First-principles data

FeAlO3 in R32 (at 6 GPa) was studied in r²SCAN, where its volume equals 9 Å³ per atom. Experiment gives FeAlO3 (Pna21) at ambient pressure a volume of 9.82 Å³/atom (30 K, diffraction).
Within Stillinger-Weber (force field), Zn6S5Se in #115 (+4.5% uniaxial strain along [110]) is found to have a volume of 21 Å³ per atom.
Within PET-OMat-S (machine-learned potential), Pb5C3Ge2 in #160 is found to have a volume of 24 Å³ per atom.
1T-zirconium diselenide in #164 was studied in optB88-vdW, where its volume equals 26 Å³ per atom.